{"formula": "CdIr4", "sg": "R-3m", "xc": "r2SCAN", "a [Å]": 2.764, "c-axis lattice parameter [Å]": 34.22, "calculated density [g/cm^3]": 19.38, "mean distance to the closest neighbouring atom [Å]": 2.711, "shortest center-to-vertex distance in the Cd coordination polyhedron [Å]": 2.764, "largest Cd–ligand distance in the first coordination shell [Å]": 2.904}
{"formula": "ordered PdGe0.5Si0.5", "sg": "P21", "case": "-0.8% equibiaxial strain in (001)", "xc": "PBEsol", "a [Å]": 4.913, "cell parameter along the b axis [Å]": 4.668, "c-axis lattice parameter [Å]": 5.237, "calculated density [g/cm^3]": 8.718, "mean distance to the closest neighbouring atom [Å]": 2.472, "shortest center-to-vertex distance in the Ge coordination polyhedron [Å]": 2.607}
{"formula": "AgAuPd6Sn4", "sg": "P-3m1", "xc": "PBE", "a [Å]": 4.624, "c-axis lattice parameter [Å]": 11.55, "calculated density [g/cm^3]": 11.01, "mean distance to the closest neighbouring atom [Å]": 2.765, "shortest center-to-vertex distance in the Ag coordination polyhedron [Å]": 2.875, "largest Ag–ligand distance in the first coordination shell [Å]": 3.151}
{"formula": "AsGaInN", "sg": "Pmm2", "xc": "PBE", "a [Å]": 3.600, "cell parameter along the b axis [Å]": 3.897, "c-axis lattice parameter [Å]": 5.543, "calculated density [g/cm^3]": 5.838, "mean distance to the closest neighbouring atom [Å]": 2.209}
{"formula": "Cl3Cr", "case": "sheet", "xc": "PBEsol", "a [Å]": 5.933, "mean distance to the closest neighbouring atom [Å]": 2.324, "vertical height h between the lowest and highest atoms [Å]": 2.640, "shortest center-to-vertex distance in the Cr coordination polyhedron [Å]": 2.324, "largest Cr–ligand distance in the first coordination shell [Å]": 2.324}
{"formula": "AlB7N8", "sg": "Amm2", "xc": "rev-vdW-DF2", "a [Å]": 2.571, "cell parameter along the b axis [Å]": 12.84, "c-axis lattice parameter [Å]": 9.058, "calculated density [g/cm^3]": 2.385, "mean distance to the closest neighbouring atom [Å]": 1.467}
{"formula": "Ba2CuSe6Te", "sg": "I4/m", "case": "P = 1.5 GPa", "xc": "r2SCAN", "a [Å]": 6.701, "c-axis lattice parameter [Å]": 12.39, "calculated density [g/cm^3]": 5.610, "mean distance to the closest neighbouring atom [Å]": 2.698, "shortest center-to-vertex distance in the Cu coordination polyhedron [Å]": 2.373, "largest Cu–ligand distance in the first coordination shell [Å]": 2.373}
{"formula": "CdZnIn4O8", "sg": "F-43m", "case": "at 20 GPa", "xc": "r2SCAN", "a [Å]": 8.780, "calculated density [g/cm^3]": 7.507, "mean distance to the closest neighbouring atom [Å]": 2.048}
{"formula": "AlMnO4Tl2", "sg": "Imma", "xc": "PBE+U", "a [Å]": 6.332, "cell parameter along the b axis [Å]": 7.172, "c-axis lattice parameter [Å]": 9.442}
{"formula": "trigonal Mg3Sb2", "case": "-2.25% equibiaxial strain in (0001)", "xc": "r2SCAN", "a [Å]": 4.465, "c-axis lattice parameter [Å]": 7.325, "calculated density [g/cm^3]": 4.155, "mean distance to the closest neighbouring atom [Å]": 2.838, "shortest center-to-vertex distance in the Sb coordination polyhedron [Å]": 2.780, "largest Sb–ligand distance in the first coordination shell [Å]": 3.070, "experimental value": "unstrained Mg3Sb2 (P-3m1): density 4.09 g/cm³; unstrained Mg3Sb2 (α, P-3m1): a = 4.568, c = 7.229 Å"}
{"formula": "In2N2S2Zr", "sg": "P-6m2", "case": "P = 2 GPa", "xc": "PBE", "a [Å]": 3.561, "c-axis lattice parameter [Å]": 11.37, "calculated density [g/cm^3]": 5.494, "mean distance to the closest neighbouring atom [Å]": 2.411, "shortest center-to-vertex distance in the Zr coordination polyhedron [Å]": 2.056, "largest Zr–ligand distance in the first coordination shell [Å]": 2.056}
{"formula": "CSiTa2", "sg": "R-3m", "xc": "PBEsol", "a [Å]": 3.111, "c-axis lattice parameter [Å]": 19.81, "calculated density [g/cm^3]": 12.06, "mean distance to the closest neighbouring atom [Å]": 2.311}
{"formula": "C7Mo2W5", "sg": "Cm", "case": "[001] axis strained uniaxially by +2.4%", "xc": "r2SCAN", "a [Å]": 7.553, "cell parameter along the b axis [Å]": 2.896, "c-axis lattice parameter [Å]": 13.50, "calculated density [g/cm^3]": 13.45, "mean distance to the closest neighbouring atom [Å]": 2.187, "shortest center-to-vertex distance in the C coordination polyhedron [Å]": 2.184}
{"formula": "CaRuO3", "sg": "Pnma", "case": "-0.8% uniaxial strain along [100]", "xc": "PBEsol", "a [Å]": 5.491, "cell parameter along the b axis [Å]": 7.606, "c-axis lattice parameter [Å]": 5.302, "calculated density [g/cm^3]": 5.674, "mean distance to the closest neighbouring atom [Å]": 2.036, "shortest center-to-vertex distance in the Ca coordination polyhedron [Å]": 2.268, "experimental value": "CaRuO3 (Pnma): a = 5.531, b = 7.646, c = 5.341 Å (diffraction, on the paper's own axes)"}
{"formula": "FeTe", "case": "sheet", "xc": "PBEsol", "a [Å]": 3.566}
{"formula": "Ge3Si2Sn", "sg": "P3m1", "xc": "PBE", "a [Å]": 4.097, "c-axis lattice parameter [Å]": 10.07, "calculated density [g/cm^3]": 4.453, "mean distance to the closest neighbouring atom [Å]": 2.458}
{"formula": "N3Sc2Y", "sg": "I4/mmm", "case": "-0.75% equibiaxial strain in (110)", "xc": "PBEsol", "a [Å]": 3.265, "c-axis lattice parameter [Å]": 13.68, "calculated density [g/cm^3]": 5.030, "mean distance to the closest neighbouring atom [Å]": 2.197, "shortest center-to-vertex distance in the N coordination polyhedron [Å]": 2.147, "largest N–ligand distance in the first coordination shell [Å]": 2.357}
{"formula": "ordered Cd0.8Zn0.2Te", "sg": "Cm", "case": "-1.5% equibiaxial strain in (001)", "xc": "PBEsol", "a [Å]": 14.74, "cell parameter along the b axis [Å]": 4.442, "c-axis lattice parameter [Å]": 11.11, "calculated density [g/cm^3]": 5.964, "mean distance to the closest neighbouring atom [Å]": 2.718, "shortest center-to-vertex distance in the Zn coordination polyhedron [Å]": 2.614}
{"formula": "HfZrSe4", "sg": "Cmmm", "case": "at 4 GPa", "xc": "PBEsol", "a [Å]": 8.895, "cell parameter along the b axis [Å]": 8.898, "c-axis lattice parameter [Å]": 3.704, "calculated density [g/cm^3]": 6.635, "mean distance to the closest neighbouring atom [Å]": 2.585, "average nearest-neighbor distance at the 3-coordinate Se site [Å]": 2.605}
{"formula": "AuInSeTe", "sg": "R3m", "xc": "PBE", "a [Å]": 4.533, "c-axis lattice parameter [Å]": 21.68, "calculated density [g/cm^3]": 6.693, "mean distance to the closest neighbouring atom [Å]": 2.718, "shortest center-to-vertex distance in the Au coordination polyhedron [Å]": 2.650, "largest Au–ligand distance in the first coordination shell [Å]": 2.650}
{"formula": "chalcopyrite CuInSe2", "sg": "I-42d", "xc": "PBEsol", "a [Å]": 5.762, "c-axis lattice parameter [Å]": 11.60, "calculated density [g/cm^3]": 5.801, "mean distance to the closest neighbouring atom [Å]": 2.449, "shortest center-to-vertex distance in the Se coordination polyhedron [Å]": 2.393, "largest Se–ligand distance in the first coordination shell [Å]": 2.619, "experimental value": "a = 5.751, c = 11.552 Å (tetragonal), density 5.77 g/cm³ (chalcopyrite)"}
{"formula": "BiNbO4", "sg": "I-4m2", "case": "P = 5 GPa", "xc": "PBE", "a [Å]": 3.965, "c-axis lattice parameter [Å]": 11.88, "calculated density [g/cm^3]": 6.507, "mean distance to the closest neighbouring atom [Å]": 2.032, "shortest center-to-vertex distance in the O coordination polyhedron [Å]": 1.994, "largest O–ligand distance in the first coordination shell [Å]": 2.210, "experimental value": "BiNbO4 (phase not stated) at ambient pressure: density 7.297 g/cm³ (from XRD lattice parameters)"}
{"formula": "Ag2CuO3", "sg": "C2/c", "case": "[100] axis strained uniaxially by +4.5%", "xc": "PBEsol", "a [Å]": 12.04, "cell parameter along the b axis [Å]": 4.381, "c-axis lattice parameter [Å]": 6.583, "calculated density [g/cm^3]": 6.998, "mean distance to the closest neighbouring atom [Å]": 1.981, "shortest center-to-vertex distance in the Cu coordination polyhedron [Å]": 1.912}
{"formula": "CGe4Si3Sn2", "sg": "R3m", "xc": "PBE", "a [Å]": 3.965, "c-axis lattice parameter [Å]": 49.11, "calculated density [g/cm^3]": 4.651, "mean distance to the closest neighbouring atom [Å]": 2.371, "shortest center-to-vertex distance in the C coordination polyhedron [Å]": 2.208, "largest C–ligand distance in the first coordination shell [Å]": 2.375}